DFT results

Formula; Space group; Case; Theory; Remark; Atomic volume [Å³/atom]; measured
GaAl5As6; Pmm2; -1.2% biaxial strain in the (001) plane; DFT (LDA); -; 22.1; -
Au2BiSe; R-3m, No. 166; -; PET-OMAD-S (machine-learned potential); -; 22.4; -
Nb3C2N; Immm, No. 71; -; DFT-r2SCAN; -; 11.1; -
LaMnAl; Imma; -; MACE-MPA-0 (machine-learned potential); -; 20.9; -
Ti2NiF9; P-3m1, No. 164; -; HSE12; doubtful; 14.5; -
Ca4Sn3O10; I4/mmm, No. 139; -; DFT-HSE06; -; 13.3; -
Si2CSn; Pmm2, No. 25; -; DFT-PBEsol; -; 17.0; -
Ti4InGa; C2/m, No. 12; -; DFT-PBEsol; -; 16.7; -
TaCo2Pd; Pmmn, No. 59; -; DFT-PBEsol; -; 12.8; -
KNaCu2TeSe; P-3m1; -; PET-MAD-S 1.6 (machine-learned potential); -; 24.1; -
Zr4TiVN6; Amm2; -; PET-OMat-S (machine-learned potential); -; 11.2; -
CuO; P3_221, No. 154; -; DFT (LDA); -; 8.8; CuO (C2/c): volume = 10.13 Å³/atom (diffraction)
HfFeRhIn; P4/nmm, No. 129; -; DFT-PBEsol; -; 15.4; -
Pt3Al5; C2/m; -; optPBE-vdW; -; 15.8; -
CsPbIBr2; Cmc2_1, No. 36; -; DFT-PBEsol; -; 39.9; -
Li2SrGeSe4; I-42m, No. 121; under an applied pressure of 1.5 GPa; DFT-r2SCAN; -; 23.4; -
AuCu3; I4/mmm, No. 139; +3% axial strain in the [001] direction; DFT-r2SCAN; -; 13.2; unstrained AuCu3 (Pm-3m): volume = 13.08 Å³/atom (diffraction)
TiSn2Pt2Se10; C2/m, No. 12; under an applied pressure of 1.5 GPa; r²SCAN+D3(BJ); -; 22.7; -
Ag2CuInS4; C2, No. 5; -; DFT-r2SCAN; -; 21.9; -
SnCd3Se4; Fmmm, No. 69; -; PET-OMat-S (machine-learned potential); -; 24.6; -
Y5ScGa2O2; Amm2, No. 38; -; DFT-r2SCAN; -; 20.4; -
Ag7Zr6F31; R-3, No. 148; -; DFT-PBEsol; -; 12.4; volume = 12.61 Å³/atom (diffraction)
V6Cr2Mo3In; Immm, No. 71; under an applied pressure of 6 GPa; DFT-PBEsol; -; 13.4; -
V3NiN; Pm-3m, No. 221; -; DFT (LDA); -; 11.0; -
UCu2P2O10; C2/m; +1% biaxial strain in the (010) plane; DFT-r2SCAN; -; 13.2; -
CsCl-type TiRu; -; +1.5% axial strain in the [111] direction; DFT-r2SCAN; -; 14.5; unstrained TiRu (Pm-3m): volume = 14.42 Å³/atom (diffraction)
SrYMg4Pt2; Amm2; +1% uniaxial strain along [100]; HSE03; -; 23.3; -
C12H12N2Te2; P-1, No. 2; under an applied pressure of 6 GPa; rVV10; -; 9.1; C12H12N2Te2 (P-1) at ambient pressure: volume = 11.63 Å³/atom (93 K, diffraction)
AgC2N3; Cmcm; +2% uniaxial strain along [001]; DFT-PBEsol; -; 14.7; unstrained AgC2N3 (Pnma): volume = 14.53 Å³/atom (diffraction)
Ti3Pd5; P4/mmm, No. 123; +1.2% axial strain in the [100] direction; DFT-PBEsol; -; 15.1; -
Mg2ZnAl; P6_3/mmc, No. 194; -; PET-OMat-S (machine-learned potential); -; 19.3; -
wurtzite ZnTe; P6_3mc, No. 186; -1.5% equibiaxial strain in (11-20); Stillinger-Weber (force field); -; 27.9; unstrained ZnTe (P63mc): volume = 27.59 Å³/atom (diffraction)